DFT results

When SiO2 (P42/mnm) is measured, the optical gap is 8.75 eV (single crystal, 290 K, optical absorption threshold). With HSE06@PBE, we obtain for stishovite (SiO2) in P42/mnm a calculated direct gap Eg,dir of 7.516 eV.
Calculations on GeSi3O8 in C2 (-2.4% uniaxial strain along [100]) with LDA yield a me* of 0.58 m_e.
With PET-OMat-S (machine-learned potential), we obtain for YbScSb4 in Amm2 a lowest zone-centre optic mode frequency (negative when imaginary) of 21.37 cm^-1.
In experiments on unstrained TiO2 (anatase, I41/amd), the smallest direct gap is 3.5 eV. Calculations on TiO2 in Pca21 (on the lattice of ZrO2) with r2SCAN yield a calculated direct gap Eg,dir of 2.479 eV.
Calculations on rhombohedral Ga2NAs in R3m, rhombohedral with PBEsol+D3(BJ) yield a calculated band gap Eg of 0.0 eV.
Calculations on SrPbO3 in Pm-3m with r2SCAN (remark: without LO-TO splitting) yield a top zone-centre optical mode of 635 cm^-1.
With r2SCAN, we obtain for monoclinic Ta7NbC2N2 in Pm, monoclinic an a of 4.899 Å, a lattice constant b of 3.101 Å, a c of 10.76 Å, a density ρ of 14.34 g/cm3, a mean nearest-neighbor separation of 2.171 Å and a conventional-cell β of 90.15 degrees.
With PBEsol, we obtain for trigonal Mg3Hg3S5Se in P3m1, trigonal a density ρ of 6.481 g/cm3, a mean nearest-neighbor separation of 2.657 Å, an a of 3.799 Å, a c of 18.73 Å and a mean bond length between the Hg site and its 6 nearest neighbours of 2.747 Å.